Computed values

- RbLiO (F4̄3m): HSE06 average volume per atom 18.8 Å³ per atom; vs expt.: RbLiO (Pnma): volume 17.11 Å³/atom (diffraction)
- NiPt (R3̄m), on the lattice of RuPt: SevenNet-l3i5 (machine-learned potential) (remark: without LO-TO splitting) ω_max(Γ) 260 cm-1
- bismuth oxysulphide (P3̄m1), +2% biaxial strain in the (0001) plane: SOGGA11 (remark: without LO-TO splitting) ω_max(Γ) 383 cm-1
- GaAl₅As₆ (C222), on the lattice of GaAl5P6: r2SCAN average nearest-neighbour interatomic distance 2.367 Å, average As-site bond length (4 nearest neighbors) 2.368 Å